Computed values

Calculations on Al2CS in P-4m2 (at 6 GPa) with r2SCAN yield an a-axis lattice constant of 3.390 angstrom, a c of 5.048 angstrom, a crystallographic density D_x of 2.806 g cm⁻³, a mean nearest-neighbour (NN) spacing of 2.036 angstrom, a min. C–1NN distance of 1.945 angstrom and a d_max from C to its first coordination shell of 1.945 angstrom.
Calculations on B2NP in Pmn21 (-1.5% uniaxial strain along [010]) with r2SCAN yield an a-axis lattice constant of 2.889 angstrom, a lattice parameter b of 4.988 angstrom, a c of 4.750 angstrom, a crystallographic density D_x of 3.231 g cm⁻³, a mean nearest-neighbour (NN) spacing of 1.673 angstrom and a min. N–1NN distance of 1.569 angstrom.
With r2SCAN, we obtain for In3AlSe6 in R3, rhombohedral (under biaxial strain of +1.5% in the (0001) plane) an a-axis lattice constant of 6.902 angstrom, a c of 18.08 angstrom, a crystallographic density D_x of 5.646 g cm⁻³, a mean nearest-neighbour (NN) spacing of 2.634 angstrom, a min. Al–1NN distance of 2.578 angstrom and a d_max from Al to its first coordination shell of 2.633 angstrom.
Experiment gives Y2O3 (Ia-3) a density of 5.033 g/cm³ (theoretical (fully dense) density). With r2SCAN, we obtain for A-type Y2O3 an a-axis lattice constant of 3.656 angstrom, a c of 5.848 angstrom, a crystallographic density D_x of 5.538 g cm⁻³, a mean nearest-neighbour (NN) spacing of 2.271 angstrom, a min. Y–1NN distance of 2.197 angstrom and a d_max from Y to its first coordination shell of 2.565 angstrom.
With r2SCAN, we obtain for Au2Ga2Te3Se in C2, monoclinic an a-axis lattice constant of 13.45 angstrom, a lattice parameter b of 6.194 angstrom, a c of 6.165 angstrom, a crystallographic density D_x of 7.208 g cm⁻³, a mean nearest-neighbour (NN) spacing of 2.584 angstrom and a lattice parameter β (conventional cell) of 116.8 deg.
Calculations on Sr6Bi3IBr2 in C2/m, monoclinic (under biaxial strain of +1.5% in the (001) plane) with HSE06 yield an a-axis lattice constant of 8.590 angstrom, a lattice parameter b of 14.87 angstrom, a c of 8.055 angstrom, a crystallographic density D_x of 4.972 g cm⁻³, a mean nearest-neighbour (NN) spacing of 3.353 angstrom and a min. Sr–1NN distance of 3.279 angstrom.
Experiment gives TiSi (Pnma) a = 6.55, b = 3.64, c = 4.99 Å (published cell of synthetic TiSi, on the paper's own axes). Experiment gives unstrained TiSi (FeB type, Pnma) a density of 4.34 g/cm³. Calculations on B27 TiSi (under biaxial strain of +0.5% in the (001) plane) with r2SCAN yield an a-axis lattice constant of 6.539 angstrom, a lattice parameter b of 3.652 angstrom, a c of 4.975 angstrom, a crystallographic density D_x of 4.247 g cm⁻³, a mean nearest-neighbour (NN) spacing of 2.479 angstrom and a min. Ti–1NN distance of 2.562 angstrom.
With r2SCAN, we obtain for Sc3AsS2 in Immm an a-axis lattice constant of 3.751 angstrom, a lattice parameter b of 5.309 angstrom, a c of 11.24 angstrom, a crystallographic density D_x of 4.065 g cm⁻³ and a mean nearest-neighbour (NN) spacing of 2.642 angstrom.
As measured, unstrained HfGeO4 (scheelite, I41/a) has a = 4.849 Å (X-ray diffraction). Calculations on scheelite-type HfGeO4 (under biaxial strain of -1.2% in the (001) plane) with r2SCAN yield an a-axis lattice constant of 4.796 angstrom, a c of 10.63 angstrom, a crystallographic density D_x of 8.559 g cm⁻³, a mean nearest-neighbour (NN) spacing of 1.820 angstrom, a min. Hf–1NN distance of 2.108 angstrom and a d_max from Hf to its first coordination shell of 2.265 angstrom.
Calculations on Sr3SSe2 in P-3m1, trigonal (+1% [1-100] uniaxial strain) with HSE06 yield an a-axis lattice constant of 4.408 angstrom, a c of 10.70 angstrom, a crystallographic density D_x of 4.203 g cm⁻³, a mean nearest-neighbour (NN) spacing of 3.085 angstrom, a min. S–1NN distance of 3.051 angstrom and a d_max from S to its first coordination shell of 3.068 angstrom.
With r2SCAN, we obtain for NaScPb2O6 in R3, rhombohedral an a-axis lattice constant of 5.586 angstrom, a c of 14.74 angstrom, a crystallographic density D_x of 7.231 g cm⁻³, a mean nearest-neighbour (NN) spacing of 2.131 angstrom and a Pb–neighbour distance averaged over the 6 closest atoms of 2.201 angstrom.
Calculations on CdRhNiPb in F-43m, cubic with r2SCAN yield an a-axis lattice constant of 6.431 angstrom, a crystallographic density D_x of 12.02 g cm⁻³ and a mean nearest-neighbour (NN) spacing of 2.785 angstrom.
With r2SCAN, we obtain for TiMo5 in C2/m an a-axis lattice constant of 9.442 angstrom, a lattice parameter b of 4.454 angstrom, a c of 5.434 angstrom, a crystallographic density D_x of 9.362 g cm⁻³, a mean nearest-neighbour (NN) spacing of 2.702 angstrom and a lattice parameter β (conventional cell) of 125.0 deg.
Calculations on Rh5Cu in P4/mmm, tetragonal (under 4 GPa pressure) with r2SCAN yield an a-axis lattice constant of 2.677 angstrom, a c of 11.05 angstrom, a crystallographic density D_x of 12.12 g cm⁻³, a mean nearest-neighbour (NN) spacing of 2.627 angstrom, a min. Cu–1NN distance of 2.597 angstrom and a d_max from Cu to its first coordination shell of 2.677 angstrom.
As measured, unstrained Au (Fm-3m) has a density of 19.32 g/cm³ (cast). As measured, unstrained Au (fcc, Fm-3m) has a = 4.08 Å. With r2SCAN, we obtain for Au (under biaxial strain of -3% in the (111) plane) an a-axis lattice constant of 4.105 angstrom, a crystallographic density D_x of 18.98 g cm⁻³, a mean nearest-neighbour (NN) spacing of 2.828 angstrom, a min. Au–1NN distance of 2.828 angstrom, a d_max from Au to its first coordination shell of 2.975 angstrom and a strain perpendicular to the (111) plane of 4.489 %.
With r2SCAN, we obtain for PdNiSn4 in P4/mmm, tetragonal (under 2 GPa pressure) an a-axis lattice constant of 4.445 angstrom, a c of 6.374 angstrom, a crystallographic density D_x of 8.439 g cm⁻³, a mean nearest-neighbour (NN) spacing of 2.713 angstrom, a min. Ni–1NN distance of 2.701 angstrom and a d_max from Ni to its first coordination shell of 2.701 angstrom.
With r2SCAN, we obtain for PtNiAl2 in I-4m2, tetragonal an a-axis lattice constant of 3.615 angstrom, a c of 8.084 angstrom, a crystallographic density D_x of 9.676 g cm⁻³ and a mean nearest-neighbour (NN) spacing of 2.556 angstrom.
Calculations on MgCuO2 in Cmme, orthorhombic (+3% [010] uniaxial strain) with r2SCAN yield an a-axis lattice constant of 5.956 angstrom, a lattice parameter b of 8.470 angstrom, a c of 2.989 angstrom, a crystallographic density D_x of 5.280 g cm⁻³, a mean nearest-neighbour (NN) spacing of 2.029 angstrom and a d_max from Cu to its first coordination shell of 2.118 angstrom.
Calculations on KLiPdCl6 in P312, trigonal (under biaxial strain of -0.8% in the (11-20) plane) with r2SCAN yield an a-axis lattice constant of 6.300 angstrom, a c of 6.888 angstrom, a crystallographic density D_x of 2.542 g cm⁻³, a mean nearest-neighbour (NN) spacing of 2.439 angstrom, a min. Cl–1NN distance of 2.331 angstrom and a d_max from Cl to its first coordination shell of 2.536 angstrom.
Calculations on B3P2Sb in P3m1, trigonal (under biaxial strain of -0.75% in the (0001) plane) with r2SCAN yield an a-axis lattice constant of 3.357 angstrom, a c of 8.334 angstrom, a crystallographic density D_x of 4.412 g cm⁻³, a mean nearest-neighbour (NN) spacing of 1.989 angstrom, a min. Sb–1NN distance of 2.142 angstrom and a d_max from Sb to its first coordination shell of 2.296 angstrom.
With PBEsol, we obtain for Ca2Bi3 in C2/m an a-axis lattice constant of 9.047 angstrom, a lattice parameter b of 9.002 angstrom, a c of 4.379 angstrom, a crystallographic density D_x of 7.498 g cm⁻³, a mean nearest-neighbour (NN) spacing of 3.249 angstrom and a Ca–neighbour distance averaged over the 8 closest atoms of 3.377 angstrom.
Calculations on BAl2N3 in Cc (-2% biaxial strain in the (100) plane) with r2SCAN yield an a-axis lattice constant of 5.053 angstrom, a lattice parameter b of 8.632 angstrom, a c of 4.906 angstrom, a crystallographic density D_x of 3.482 g cm⁻³, a mean nearest-neighbour (NN) spacing of 1.672 angstrom and a min. N–1NN distance of 1.573 angstrom.
With r2SCAN, we obtain for NaAuC2 in P-6m2, hexagonal an a-axis lattice constant of 4.374 angstrom, a c of 5.193 angstrom, a crystallographic density D_x of 4.709 g cm⁻³, a mean nearest-neighbour (NN) spacing of 1.764 angstrom and a Na–neighbour distance averaged over the 6 closest atoms of 2.600 angstrom.
Calculations on LaHfN2I in P21/m (at 2 GPa) with HSE06 yield an a-axis lattice constant of 7.560 angstrom, a lattice parameter b of 4.251 angstrom, a c of 7.733 angstrom, a crystallographic density D_x of 6.916 g cm⁻³, a mean nearest-neighbour (NN) spacing of 2.287 angstrom and an average Hf-site bond length (4 nearest neighbors) of 2.095 angstrom.
When RhPSe (pyrite type, P213) at ambient pressure is measured, a = 5.795 Å (298 K, ordered) and the density is 7.26 g/cm³ (298 K, ordered, X-ray density). With HSE06, we obtain for RhPSe in P213 (at 10 GPa) an a-axis lattice constant of 5.687 angstrom, a crystallographic density D_x of 7.686 g cm⁻³, a mean nearest-neighbour (NN) spacing of 2.283 angstrom and an average P-site bond length (4 nearest neighbors) of 2.305 angstrom.
In experiments on unstrained Sr3V2O8 (R-3m), a = 5.621, c = 20.1 Å (powder X-ray diffraction). Calculations on palmierite-type Sr3V2O8 (under biaxial strain of -3% in the (10-10) plane) with r2SCAN yield an a-axis lattice constant of 5.703 angstrom, a c of 19.51 angstrom, a crystallographic density D_x of 4.613 g cm⁻³, a mean nearest-neighbour (NN) spacing of 1.862 angstrom, a min. V–1NN distance of 1.679 angstrom and a d_max from V to its first coordination shell of 1.725 angstrom.
With r2SCAN, we obtain for MgY2Rh2 in Immm, orthorhombic (under 1.5 GPa pressure) an a-axis lattice constant of 4.195 angstrom, a lattice parameter b of 5.928 angstrom, a c of 8.243 angstrom, a crystallographic density D_x of 6.608 g cm⁻³ and a mean nearest-neighbour (NN) spacing of 2.755 angstrom.
With r2SCAN+rVV10, we obtain for TiMnTe4 in P-3m1, trigonal (under 1 GPa pressure) an a-axis lattice constant of 3.813 angstrom, a c of 12.51 angstrom, a crystallographic density D_x of 6.464 g cm⁻³, a mean nearest-neighbour (NN) spacing of 2.722 angstrom, a min. Te–1NN distance of 2.680 angstrom and a d_max from Te to its first coordination shell of 2.764 angstrom.
Calculations on MgHgZnS3 in P3m1 with r2SCAN yield an a-axis lattice constant of 3.997 angstrom, a c of 9.821 angstrom, a crystallographic density D_x of 4.723 g cm⁻³ and a mean nearest-neighbour (NN) spacing of 2.409 angstrom.
With r2SCAN, we obtain for AlB4N4P in R3m an a-axis lattice constant of 2.816 angstrom, a c of 34.66 angstrom, a crystallographic density D_x of 3.291 g cm⁻³ and a mean nearest-neighbour (NN) spacing of 1.628 angstrom.
With r2SCAN, we obtain for Rh6CuNiAl4 in I4/mmm an a-axis lattice constant of 4.197 angstrom, a c of 17.71 angstrom, a crystallographic density D_x of 9.025 g cm⁻³, a mean nearest-neighbour (NN) spacing of 2.546 angstrom, a min. Cu–1NN distance of 2.570 angstrom and a d_max from Cu to its first coordination shell of 2.968 angstrom.
With r2SCAN, we obtain for AlB2N3 in I-4m2, tetragonal (under biaxial strain of +2.25% in the (110) plane) an a-axis lattice constant of 2.721 angstrom, a c of 12.16 angstrom, a crystallographic density D_x of 3.346 g cm⁻³, a mean nearest-neighbour (NN) spacing of 1.664 angstrom, a min. N–1NN distance of 1.628 angstrom and a d_max from N to its first coordination shell of 1.635 angstrom.